strontium zinc nitride Sr2ZnN2 in I4/mmm by r2SCAN -> highest mode slope 6.0 cm-1/GPa, highest mode Gruneisen parameter 0.65, least Gruneisen parameter of modes from 50 cm-1 -0.1, bulk modulus 72 GPa
A15 V3Si in Pm-3n by r2SCAN -> highest mode slope 3.5 cm-1/GPa, highest mode Gruneisen parameter 2.05, least Gruneisen parameter of modes from 50 cm-1 1.16, bulk modulus 205 GPa; vs experimental value: bulk modulus = 176 GPa (300 K)
C15 TaV2 in Fd-3m by r2SCAN -> highest mode slope 3.2 cm-1/GPa, highest mode Gruneisen parameter 1.88, least Gruneisen parameter of modes from 50 cm-1 1.0, bulk modulus 208 GPa; vs experimental value: bulk modulus = 194 GPa (resonant ultrasound spectroscopy)
ordered CuGa0.5Al0.5Se2 in I-4 by r2SCAN -> highest mode slope 6.4 cm-1/GPa, highest mode Gruneisen parameter 1.30, least Gruneisen parameter of modes from 50 cm-1 -0.9, bulk modulus 71 GPa
AsHgInSe in R3m by r2SCAN+rVV10 -> highest mode slope 5.8 cm-1/GPa, highest mode Gruneisen parameter 1.48, least Gruneisen parameter of modes from 50 cm-1 1.1, bulk modulus 56 GPa
BaCa(CO3)2 in P21/m by r2SCAN -> highest mode slope 5.8 cm-1/GPa, highest mode Gruneisen parameter 0.23, least Gruneisen parameter of modes from 50 cm-1 -0.2, bulk modulus 60 GPa; vs experimental value: bulk modulus = 57 GPa (barytocalcite, monoclinic, single crystal, 300 K, high-pressure single-crystal and powder XRD)
gadolinium bismuth oxide Gd3BiO3 in C2/m by r2SCAN -> highest mode slope 6.1 cm-1/GPa, highest mode Gruneisen parameter 1.15, least Gruneisen parameter of modes from 50 cm-1 0.31, bulk modulus 96 GPa
α-aluminium trifluoride by r2SCAN -> highest mode slope -0.4 cm-1/GPa, highest mode Gruneisen parameter -0.02, least Gruneisen parameter of modes from 50 cm-1 -0.02, bulk modulus 38 GPa; vs experimental value: bulk modulus = 53.06 GPa (powder, 295 K, diamond-anvil X-ray diffraction)